Simulation summary

LDA gives Cr2N [P-31m] an atomic volume of 9.1 Å³/atom. Measurements on it find a volume of 9.97 Å³/atom (diffraction).
MS2 predicts that Mo₂S₃ (molybdenum sesquisulfide) [P2₁/m] has an atomic volume of 16.5 Å³/atom. When it is measured, the volume is 16.48 Å³/atom (diffraction).
B3LYP gives pyrite-type nickel diselenide [Pa3̄] an atomic volume of 20.0 Å³/atom. In experiments on it, the volume is 17.65 Å³/atom (diffraction).
revPBE+D3 gives cubic silicon diarsenide an atomic volume of 17.6 Å³/atom. Experimentally, it has a volume of 18.21 Å³/atom (diffraction).
optB86b-vdW gives β-Na2S2 [P63/mmc] an atomic volume of 21.9 Å³/atom. When Na2S2 (R-3m) is measured, the volume is 26.23 Å³/atom (diffraction).
RPBE predicts that CsCl-type HfRh has an atomic volume of 17.9 Å³/atom. In the lab, HfRh (Pm-3m) shows a volume of 16.80 Å³/atom (diffraction).
B3LYP gives santarosaite (copper metaborate) an atomic volume of 9.0 Å³/atom. In experiments on it, the volume is 8.90 Å³/atom (diffraction).
rev-vdW-DF2 gives Pt₂Si (diplatinum silicide) [I4/mmm] an atomic volume of 15.6 Å³/atom. In experiments on Pt2Si (I4/mmm), the volume is 15.49 Å³/atom (diffraction).
B3LYP predicts that zinc-blende aluminum phosphide has an atomic volume of 21.0 Å³/atom.
AM05 gives cerussite (lead carbonate) an atomic volume of 13.6 Å³/atom. Experiment gives it a volume of 13.50 Å³/atom (diffraction).
rev-vdW-DF2 predicts that rock-salt CaS [Fm-3m] has an atomic volume of 22.7 Å³/atom. When it is measured, the volume is 23.03 Å³/atom (diffraction).
PBE predicts that wurtzite-stannite Cu₂MgS₄Si has an atomic volume of 19.1 Å³/atom. In the lab, Cu2MgS4Si (Pmn21) shows a volume of 18.83 Å³/atom (293 K, diffraction).
revPBE+D3 gives Pd3P2S8 [P-3m1] an atomic volume of 21.2 Å³/atom. As measured, Pd3P2S8 (P-3m1) has a volume of 22.54 Å³/atom (diffraction).
optB88-vdW gives CdI2-type magnesium iodide an atomic volume of 34.7 Å³/atom. When MgI2 (P-3m1) is measured, the volume is 34.18 Å³/atom (150 K, diffraction).
SCAN gives pyrite-type manganese ditelluride [Pa3̄] an atomic volume of 27.2 Å³/atom. In experiments on it, the volume is 27.89 Å³/atom (diffraction).
LDA predicts that Li₂B₄O₇ (lithium tetraborate) [I4₁cd] has an atomic volume of 8.5 Å³/atom. Experimentally, Li2B4O7 (I41cd) has a volume of 8.89 Å³/atom (diffraction).